With SevenNet-0 (machine-learned potential), we obtain for CoPt2PdSi4 (Pm) a bulk modulus of 156 GPa. Calculations on nickel monoboride (#194) with r2SCAN meta-GGA yield a density of states within about 0.2 eV of the Fermi level of 0.495 states/eV per atom and a mean Fermi velocity of 4.356 10⁵ m/s. Calculations on InSbSe3 (R3m) with PBEsol+D3 yield an energy of formation of -0.43 eV per atom. With DFT (PBE), we obtain for SiCO$_4$ (#125) a volume of 6.9 Å³ per atom. With DFT (PBEsol), we obtain for NbMo$_3$ (#166) a resistivity times mean free path, ρλ (in the basal plane) of 8.190 10⁻¹⁶ Ω m² and a resistivity times mean free path, ρλ (along c) of 7.580 10⁻¹⁶ Ω m². With PET-OMat-S (machine-learned potential), we obtain for La$_4$HfZr$_2$O$_{12}$ (#148) (uniaxial strain ∥ [11$\bar{2}$0]: -1%) a volume of 13.9 Å³ per atom. With DFT-LDA, we obtain for YNiC$_2$ (#38) a volume of 11.5 Å³ per atom. With WC, we obtain for Hf3NbO8 (Amm2) (-3% uniaxial strain along [010]) an energy relative to the unstrained cell of 7.543 meV/atom and a uniaxial stress, positive in tension of -7.620 GPa. Calculations on In$_2$GaAlO$_4$ (#164) with SevenNet-l3i5 (machine-learned potential) yield a lowest optical phonon at the zone centre (negative if imaginary) of 35.34 cm⁻¹. Calculations on NaLiS$_2$ (#164) with PBEsol+D3(BJ) yield an energy of formation of -1.01 eV per atom. With DFT (PBEsol), we obtain for Cs$_2$PbSnBr$_6$ (#225) (uniaxial strain ∥ [001]: +1.6%) a hole mass (harmonic mean over directions) of 0.081 m_e, an energy relative to the unstrained cell of 1.484 meV/atom and a uniaxial stress, positive in tension of 0.757 GPa. With PET-OMat-S (machine-learned potential), we obtain for GeSn$_2$N$_4$ (#6) an energy of formation of 0.18 eV per atom. In experiments on unstrained NiSi (Pnma), the volume is 12.10 Å³/atom (diffraction). With PET-MAD-S 1.6 (machine-learned potential), we obtain for MnP-type nickel monosilicide (#62) (uniaxial strain ∥ [010]: +1%) a volume of 11.9 Å³ per atom. With PW91, we obtain for TmHg (#221) a calculated band gap of 0.00 eV. With DFT (PBEsol), we obtain for MnCoSn (#194) an energy of formation of 0.01 eV per atom. With rev-vdW-DF2, we obtain for TaMoSe$_4$ (#10) (under 1.5 GPa) a longest distance from Se to its first shell of neighbours of 2.587 Å and a change in volume of -3.233 %. Calculations on NbMoN$_2$ (#164) with DFT (PBE) yield a density of states within about 0.2 eV of the Fermi level of 0.397 states/eV per atom and a mean Fermi velocity of 5.931 10⁵ m/s. With PET-OMat-S (machine-learned potential), we obtain for AuCuSn$_2$ (#162) a shear modulus (Hill average) of 34.27 GPa, a Young's modulus (Hill average) of 88.27 GPa, an elastic constant C11 of 110.4 GPa, an elastic constant C12 of 45.92 GPa, an elastic constant C13 of 46.07 GPa and an elastic constant C33 of 128.5 GPa. Calculations on NiPdGe$_2$ (#31) with r²SCAN+rVV10 yield a density of states within about 0.2 eV of the Fermi level of 0.266 states/eV per atom. With r2SCAN meta-GGA, we obtain for Sr2TiNbO6 (P4/mmm) (+3% biaxial strain in the (001) plane) (remark: without LO-TO splitting) a top optical phonon of 642 cm⁻¹. With PBE+D3(BJ), we obtain for silicon disulfide (#205) a shear modulus (Hill average) of 62.50 GPa, a Young's modulus (Hill average) of 158.1 GPa and an energy relative to the I-42d structure of 379.5 meV/atom. Calculations on InGaSb$_2$ (#156) (biaxial ε$_∥$ = -1.2%, (10$\bar{1}$0) plane) with DFT (PBEsol) yield a lattice constant c of 7.266 Å, a density of 5.719 g/cm³, a mean distance to the nearest neighbour of 2.680 Å, a shortest distance from Sb to its first shell of neighbours of 2.638 Å, a longest distance from Sb to its first shell of neighbours of 2.800 Å and a strain normal to the (10-10) plane of 0.830 %. With MACE-MPA-0 (machine-learned potential), we obtain for CoNi$_2$Cu$_2$ (#160) (biaxial ε$_∥$ = +0.75%, (0001) plane) an energy relative to the unstrained cell of 1.420 meV/atom and a mean in-plane stress, positive in tension of 2.634 GPa. With PET-OMAD-S (machine-learned potential), we obtain for TaVN$_2$ (#156) a bulk modulus of 241 GPa.